| compound | space group | system | experimental value | theory | elastic-constant Debye temperature TD [K] |
|---|---|---|---|---|---|
| rhombohedral CeNF | R-3m | - | - | HSE06 | 417.4 |
| orthorhombic B3AlSb3As | Pmm2 | - | - | r2SCAN | 441.6 |
| orthorhombic MgHf4N5 (magnesium hafnium nitride) | Immm | - | - | PBEsol | 570.3 |
| Li2Pb2Se3 | C2/m | - | - | optB88-vdW | 178.8 |
| tetragonal calcium silicon nitride | I-42d | - | - | PBEsol | 700.3 |
| monoclinic intermetallic Fe7Co2Al3 | C2/m | - | - | EAM (force field) | 473.7 |
| rhombohedral KGeP | R3m | - | - | PBEsol | 328.8 |
| Na5InF8 | I-4 | - | - | PET-MAD-S 1.6 (machine-learned potential) | 353.3 |
| monoclinic TiPtGe (titanium platinum germanide) | P21/m | - | - | r2SCAN | 290.6 |
| orthorhombic Nb3C4 (niobium carbide) | Immm | - | - | PBEsol | 606.0 |
| cubic intermetallic MgMnCoPt | F-43m | in the MgMnRhPt lattice | - | PBEsol | 312.1 |
| MnP-type PdGe | Pnma | - | Debye temperature = 299 K (orthorhombic MnP-type, ceramic, calorimetric, low-temperature specific heat fit below 6 K) | PBEsol | 311.9 |